Simulation summary

We ran GGA-PBEsol on Cu2Ag in Cmcm, no. 63 (lattice parameters set to Cu2In values) and found that its theoretical band-gap energy is 0.00 eV.
We ran GGA-PBEsol on Ti2CoS3 in P6_322, no. 182 (remark: not the ground state) and found that its density of states within about 0.4 eV of the Fermi energy is 1.001 states/eV per atom, its electron spin polarization in an energy window around EF is -8.86 %, its highest Γ-point phonon frequency of the simulation cell is 383.9 cm^-1 and its largest on-site spin moment is 1.257 μ_B.
We ran HSE on RbLiZrF6 in P312, no. 149 (remark: doubtful) and found that its electron effective mass is 5.58 m_e.
When PbGaAlO4 in P4/nbm is calculated with revTPSS, the theoretical direct gap Eg,dir is 2.646 eV.
We ran GGA-PBEsol on TiNbGa6 in P4/mmm, no. 123 and found that its theoretical band-gap energy is 0.00 eV.
When ZrNbCGe in P-3m1, no. 164 is calculated with SG4, the atomic volume is 15.0 Å³/atom.
We ran TASK on LiYTeSe in R3m, no. 160 and found that its theoretical band-gap energy is 2.15 eV.
When Ta6O in C2/m, no. 12 (under an applied pressure of 15 GPa) is calculated with MACE-MPA-0 (machine-learned potential), the atomic volume is 15.9 Å³/atom.
We ran HSE on dipotassium peroxide (KO) in P-62m, no. 189 and found that its theoretical direct gap Eg,dir is 4.102 eV.
When AgNiIn3 in P3m1, no. 156 is calculated with r²SCAN+rVV10, the theoretical band-gap energy is 0.00 eV.
We ran r²SCAN on CaAu3B in P4mm, no. 99 and found that its density of states within about 0.2 eV of the Fermi energy is 0.238 states/eV per atom.
When platinous oxide (PtO) in P4_2/mmc, no. 131 is calculated with r²SCAN, the atomic volume is 13.0 Å³/atom. Experiment gives PtO (P42/mmc) a volume of 12.34 Å³/atom (diffraction).
We ran PBEsol+D3(BJ) on cuprous nitride (Cu3N) in Pm-3m, no. 221 ((001)-plane biaxial strain: +0.75%) and found that its lowest ω_opt(Γ) (< 0 if imaginary) is -41.35 cm^-1.
When AuAg in Pmma, no. 51 is calculated with GGA-PBEsol, the E_f is -0.05 eV per atom. When Ag0.5Au0.5 (alloy, Fm-3m) is measured, the formation enthalpy is -0.95 kcal/mol (solid solution).
When Fe3GaGe2 in Cmmm, no. 65 is calculated with r²SCAN, the magnetization M is 1.01 μB per atom.
We ran MACE-MPA-0+D3(BJ) (machine-learned potential) on Mg3Hf2TiIr3Ga3 in Imm2, no. 44 and found that its atomic volume is 15.5 Å³/atom.
We ran GGA-PBEsol on Ba4SiGeS4Se4 in Pm, no. 6 (remark: without LO-TO splitting) and found that its top zone-centre optical mode is 512 cm^-1.
When Ag2B2TeS2Se in C2, no. 5 ((001)-plane biaxial strain: +3.6%) is calculated with r²SCAN, the lowest ω_opt(Γ) (< 0 if imaginary) is 26.87 cm^-1, the ⟨ε∞⟩ is 8.198 and the n∞ (orientational average) is 2.863.
When KLi2SbS4 in I-42m is calculated with SevenNet-0 (machine-learned potential), the compression modulus is 21 GPa.
When TaFeIr2 in I-4m2 (on the lattice of CrFeIr2) is calculated with GGA-PBEsol, the theoretical band-gap energy is 0.00 eV.
When MgHgZn2S4 in R3m, no. 160 ((0001)-plane biaxial strain: -2.4%) is calculated with r²SCAN (remark: without LO-TO splitting), the top zone-centre optical mode is 398 cm^-1.
We ran r²SCAN on Nb2WMo in Cmm2, no. 35 and found that its atomic volume is 16.8 Å³/atom.
We ran LDA on Hf3C2O in P-3m1, no. 164 and found that its density of states within about 0.2 eV of the Fermi energy is 0.294 states/eV per atom.
When Ta2Mo2S7Se in P3m1, no. 156 is calculated with OFR2, the density of states within about 0.4 eV of the Fermi energy is 0.491 states/eV per atom.